## SnVSSe3 in Pm, sheet, 2-layer
HSE06+D3(BJ) results
max. atomic spin moment ms: 1.366 μ_B

## Hf3Ti2Se8Te2, Cl substituting for Se (site 1 of 8) in a sheet, 1 in 16
LDA results
remark: doubtful: it includes the strain energy of another functional's geometry
substitutional energy: -1.1 eV

## Zn4Pt2La (100) in P42/mnm, slab thickness = 11.3 Å
PBEsol results
γ_surf: 1.6 J/m^2

## WSi3O8 in C222
PBEsol results
average DOS within approximately ±0.4 eV of the Fermi level: 0.466 states/eV per atom

## Nb2TaK3O9 in Pm, neutral vacant Nb site (site 1 of 2), 30 atoms per supercell
MGGAC results
remark: doubtful: the moment doesn't fit the electron count, so bands are partly filled on this k-mesh
total spin magnetic moment of the cell: 4.883 μ_B
max. atomic spin moment ms: 0.937 μ_B

## Al4In4As3Sb5 in Cm, neutral In interstitial, 32-atom cell, chemical potentials of the pure elements
HSE06 results
remark: doubtful: it includes the strain energy of another functional's geometry
defect formation enthalpy ΔHf: 3.1 eV

## NbTi (001) in P4/nmm, slab thickness = 19.3 Å
PBEsol results
average DOS within approximately ±0.2 eV of the Fermi level: 1.505 states/eV per atom

## ErSF in P4/nmm
r2SCAN results
remark: not the ground state
average volume per atom: 16 Å³ per atom
expt.: volume = 15.94 Å³/atom (diffraction)

## Ti2As in P31m, Mo atom occupying a Ti lattice site (11-fold site), on 1 of 18 sublattice sites
HSE06 results
average DOS within approximately ±0.4 eV of the Fermi level: 0.550 states/eV per atom

## SnSr4O6 in R-3c, Bi atom occupying a Sn lattice site, on 1 of 4 sublattice sites
HSE06 results
unit cell dimension a: 9.963 Å
c-axis length: 12.06 Å
mean dopant–neighbour distance over the 6 closest atoms: 2.236 Å
volumetric strain based on volume per atom: 1.758 %

## Mo4C3Si in Pmm2, neutral Si on the C site (site 3 of 3), 32-atom cell, chemical potentials of the pure elements
PET-OMAD-S (machine-learned potential) results
defect formation enthalpy ΔHf: 0.5 eV

## Rb3CsTeSSe4 in Cm
MACE-MPA-0 (machine-learned potential) results
average volume per atom: 38 Å³ per atom

## TiPd2Sn in I4/mmm, (100) surface, 4.3 Å film
PBEsol results
average DOS within approximately ±0.2 eV of the Fermi level: 0.844 states/eV per atom

## Ag4AuPd (010) in C2/m, slab thickness = 6.1 Å
r2SCAN results
γ_surf: 1.2 J/m^2

## Al2ZnSc2 (100) in P4/mbm, slab thickness = 9.8 Å
SG4 results
electron work function: 3.4 eV

## Pd3V in Pm-3m
SevenNet-0 (machine-learned potential) results
average volume per atom: 15 Å³ per atom
expt.: Pd3V (I4/mmm): volume = 14.34 Å³/atom (diffraction)

## AlInAsSb in Pmn21
HSE06 results
unit cell dimension a: 4.338 Å
b lattice parameter: 7.450 Å
c-axis length: 7.118 Å
density: 4.886 g/cm^3
avg. NN distance rNN: 2.555 Å
shortest interatomic distance d_min: 2.453 Å

## Ni6PtCo2Fe3 in P3m1
r2SCAN results
formation energy per atom: 0.0 eV atom⁻¹

## Al7Ti4Ge in P-1, two dopants in close proximity
LDA results
remark: doubtful: it includes the strain energy of another functional's geometry
E(pair) − E(isolated defects): 0.212 eV

## ScCaB4 (11-20) in P6/mmm, slab thickness = 7.9 Å
HSE06 results
electron work function: 3.3 eV

## Zr4CN3 in P-1, Cl atom occupying a C lattice site, on 1 of 4 sublattice sites
HISS results
average DOS within approximately ±0.4 eV of the Fermi level: 0.253 states/eV per atom

## HfBe2 (11-20) in P6/mmm, slab thickness = 11.3 Å
HSE06 results
average DOS within approximately ±0.2 eV of the Fermi level: 0.616 states/eV per atom

## AgMg2BaSi in I4mm, neutral Si on the Mg site, 25 atoms per supercell
HSE06 results
average DOS within approximately ±0.4 eV of the Fermi level: 0.352 states/eV per atom

## Ni4Sc3P4 in C2/m, neutral vacant P site (9-fold site), 33-atom cell, chemical potentials of the pure elements
MACE-MPA-0 (machine-learned potential) results
defect formation enthalpy ΔHf: 2.5 eV